Computed values

LiMnFeF6 in P321 by r2SCAN+U => highest zone-centre vibrational wavenumber excluding the longitudinal-optical (LO) shift 548 cm-1
spinel Ni2GeO4 by r2SCAN+U => highest zone-centre vibrational wavenumber excluding the longitudinal-optical (LO) shift 755 cm-1, strongest IR peak intensity normalized to the sum of all IR intensities 50 %, integrated molar absorption coefficient of the strongest IR line 1980 km/mol per formula unit, volume-normalised total infrared band strength 57.16 km/mol per Å³, strongest IR peak wavenumber 656 cm-1
K3Ni2F7 in I4/mmm by r2SCAN+U => highest zone-centre vibrational wavenumber excluding the longitudinal-optical (LO) shift 459 cm-1, strongest IR peak intensity normalized to the sum of all IR intensities 33 %, integrated molar absorption coefficient of the strongest IR line 734 km/mol per formula unit, volume-normalised total infrared band strength 13.19 km/mol per Å³, strongest IR peak wavenumber 448 cm-1
ε-Zn(OH)2 by r2SCAN+D4 => highest zone-centre vibrational wavenumber excluding the longitudinal-optical (LO) shift 3353 cm-1, frequency ω of the phonon with the highest Raman intensity 3204 cm-1, area fraction of the strongest peak in the Raman spectrum 48 %
BaNiF4 in Cmc2_1, no. 36 by r2SCAN+U => highest zone-centre vibrational wavenumber excluding the longitudinal-optical (LO) shift 503 cm-1, strongest IR peak intensity normalized to the sum of all IR intensities 23 %, integrated molar absorption coefficient of the strongest IR line 301 km/mol per formula unit, volume-normalised total infrared band strength 14.85 km/mol per Å³, strongest IR peak wavenumber 230 cm-1
K2LiGaAs2 in Cmce, no. 64 by DFT (r2SCAN) => highest zone-centre vibrational wavenumber excluding the longitudinal-optical (LO) shift 354 cm-1, Raman scattering efficiency of the strongest peak in the 700–1400 cm⁻¹ range 0.0 10⁻⁹ per cm and steradian, combined scattering efficiency of all Raman peaks from 700 to 1400 cm⁻¹ (longitudinal optical phonons omitted) 0.0 10⁻⁹ per cm and steradian
cubic BAs by DFT (r2SCAN) => highest zone-centre vibrational wavenumber excluding the longitudinal-optical (LO) shift 698 cm-1, Raman scattering efficiency of the strongest peak in the 700–1400 cm⁻¹ range 0.0 10⁻⁹ per cm and steradian, combined scattering efficiency of all Raman peaks from 700 to 1400 cm⁻¹ (longitudinal optical phonons omitted) 0.0 10⁻⁹ per cm and steradian [experiment: highest zone-centre phonon = 698 cm⁻¹ (zinc blende, single crystal, 294 K, Raman spectroscopy)]
MgTi2N3 in Immm by DFT (r2SCAN) => highest zone-centre vibrational wavenumber excluding the longitudinal-optical (LO) shift 618 cm-1
YPd2Sn in Pnma, no. 62 by DFT (r2SCAN) => highest zone-centre vibrational wavenumber excluding the longitudinal-optical (LO) shift 230 cm-1, lowest optical phonon frequency -28 cm-1
TiMoC2 in P6_3/mmc, no. 194 by DFT (r2SCAN) => highest zone-centre vibrational wavenumber excluding the longitudinal-optical (LO) shift 751 cm-1, lowest optical phonon frequency 146 cm-1, root-mean-square vibrational frequency 472 cm-1
Ba2Cu(PO4)2 in C2/m, no. 12 by r2SCAN+U => highest zone-centre vibrational wavenumber excluding the longitudinal-optical (LO) shift 1110 cm-1, strongest IR peak intensity normalized to the sum of all IR intensities 29 %, integrated molar absorption coefficient of the strongest IR line 2143 km/mol per formula unit, volume-normalised total infrared band strength 35.75 km/mol per Å³, strongest IR peak wavenumber 935 cm-1
YPd2Ge in Pnma by DFT (r2SCAN) => highest zone-centre vibrational wavenumber excluding the longitudinal-optical (LO) shift 245 cm-1, lowest optical phonon frequency 52 cm-1, frequency ω for in-phase motion of yttrium and its periodic copies 134.6 cm-1
CsNdO2 in P6_3/mmc, no. 194 by DFT (r2SCAN) => highest zone-centre vibrational wavenumber excluding the longitudinal-optical (LO) shift 451 cm-1, dominant Raman peak position (120–400 cm⁻¹ window) 330 cm-1, Raman scattering efficiency of the strongest peak in the 120–400 cm⁻¹ range 99.0 10⁻⁹ per cm and steradian, integrated intensity of the strongest Raman peak between 120 and 400 cm⁻¹ relative to the whole spectrum 90 %, combined scattering efficiency of all Raman peaks from 120 to 400 cm⁻¹ (longitudinal optical phonons omitted) 110.0 10⁻⁹ per cm and steradian
Mg30CrVO32 in P4/mmm, no. 123 by r2SCAN+U => highest zone-centre vibrational wavenumber excluding the longitudinal-optical (LO) shift 636 cm-1, strongest IR peak intensity normalized to the sum of all IR intensities 39 %, integrated molar absorption coefficient of the strongest IR line 14685 km/mol per formula unit, volume-normalised total infrared band strength 63.58 km/mol per Å³, strongest IR peak wavenumber 400 cm-1
Mg2Ga in P-62c, no. 190 by DFT (r2SCAN) => highest zone-centre vibrational wavenumber excluding the longitudinal-optical (LO) shift 274 cm-1
K2LiVO4 in C2/m by DFT (r2SCAN) => highest zone-centre vibrational wavenumber excluding the longitudinal-optical (LO) shift 882 cm-1, Raman scattering efficiency of the strongest peak in the 700–1400 cm⁻¹ range 64.0 10⁻⁹ per cm and steradian, integrated intensity of the strongest Raman peak between 700 and 1400 cm⁻¹ relative to the whole spectrum 21 %, combined scattering efficiency of all Raman peaks from 700 to 1400 cm⁻¹ (longitudinal optical phonons omitted) 137.7 10⁻⁹ per cm and steradian
Sc5SiS4 in I4/m by DFT (r2SCAN) => highest zone-centre vibrational wavenumber excluding the longitudinal-optical (LO) shift 390 cm-1
Bi7O5F11 in C2 by DFT (r2SCAN) => highest zone-centre vibrational wavenumber excluding the longitudinal-optical (LO) shift 595 cm-1, dominant Raman peak position (120–400 cm⁻¹ window) 155 cm-1, Raman scattering efficiency of the strongest peak in the 120–400 cm⁻¹ range 124.6 10⁻⁹ per cm and steradian, integrated intensity of the strongest Raman peak between 120 and 400 cm⁻¹ relative to the whole spectrum 16 %, combined scattering efficiency of all Raman peaks from 120 to 400 cm⁻¹ (longitudinal optical phonons omitted) 649.6 10⁻⁹ per cm and steradian [experiment: highest zone-centre phonon = 595 cm⁻¹ (Raman spectroscopy)]
ScAu4In in C2/m, no. 12 by DFT (r2SCAN) => highest zone-centre vibrational wavenumber excluding the longitudinal-optical (LO) shift 224 cm-1, lowest optical phonon frequency 59 cm-1, frequency ω for in-phase motion of scandium and its periodic copies 203.7 cm-1
CaIn in I4/mmm by r2SCAN+rVV10 => highest zone-centre vibrational wavenumber excluding the longitudinal-optical (LO) shift 205 cm-1
zircon ScVO4 by DFT (r2SCAN) => highest zone-centre vibrational wavenumber excluding the longitudinal-optical (LO) shift 938 cm-1, dominant Raman peak position (120–400 cm⁻¹ window) 350 cm-1, Raman scattering efficiency of the strongest peak in the 120–400 cm⁻¹ range 485.5 10⁻⁹ per cm and steradian, integrated intensity of the strongest Raman peak between 120 and 400 cm⁻¹ relative to the whole spectrum 24 %, combined scattering efficiency of all Raman peaks from 120 to 400 cm⁻¹ (longitudinal optical phonons omitted) 1044.8 10⁻⁹ per cm and steradian [experiment: highest zone-centre phonon = 914.2 cm⁻¹ (powder, Raman)]
SrCu2As2 in I4/mmm, no. 139 by DFT (r2SCAN) => highest zone-centre vibrational wavenumber excluding the longitudinal-optical (LO) shift 193 cm-1, lowest optical phonon frequency -26 cm-1
Na2CuP2O7 in C2/c, no. 15 by r2SCAN+U => highest zone-centre vibrational wavenumber excluding the longitudinal-optical (LO) shift 1200 cm-1, strongest IR peak intensity normalized to the sum of all IR intensities 27 %, integrated molar absorption coefficient of the strongest IR line 1604 km/mol per formula unit, volume-normalised total infrared band strength 39.66 km/mol per Å³, strongest IR peak wavenumber 1033 cm-1
Ba2GdCu3O6 in P4/mmm, no. 123 by r2SCAN+U => highest zone-centre vibrational wavenumber excluding the longitudinal-optical (LO) shift 631 cm-1